At the PBE+D3(BJ) level, In2SeS (space group P-6m2) (-1% uniaxial strain along [11-20]) (remark: doubtful: the differences between the cells may be largely numerical noise or rounding) shows a me* of 0.11 m_0.
At the DFT (PBEsol) level, Ge2Si3 (space group C2/m) (-1.2% biaxial strain in the (001) plane) shows a cell parameter a of 20.09 angstrom, a cell length b of 3.867 angstrom, a c lattice constant of 5.574 angstrom, a volumetric mass density of 3.657 g/cm³, an average nearest-neighbor distance ⟨dNN⟩ of 2.363 angstrom and a shortest Si–neighbor distance in the first coordination shell of 2.340 angstrom.
According to DFT (PBEsol), Ba2HfZrSe6 (space group P-3m1) has a volume per atom of 27 Å³/atom.
According to DFT (PBEsol), AgIn (space group P-6m2) has a bulk resistivity × MFP, basal plane of 10.72 10⁻¹⁶ Ω m² and a (ρλ)_c of 11.62 10⁻¹⁶ Ω m².
At the MACE-MPA-0 (machine-learned potential) level, thallium monochloride (space group Fm-3m) shows a volume per atom of 35 Å³/atom. In the lab, TlCl (Pm-3m) shows a volume of 29.68 Å³/atom (diffraction).
At the DFT (PBE) level, Mg3Cr6Pt5Cd (space group R3m) shows a net magnetization of 0.0 Bohr magnetons per atom.
According to DFT (PBEsol), KH (space group Fm-3m) has a static k value of 8.
According to DFT (r2SCAN), niobium monophosphide (space group P-6m2) has an electronic density of states near the Fermi level (within about 0.2 eV) of 0.190 states/eV per atom and a Fermi-surface average of vF of 3.613 10⁵ m/s.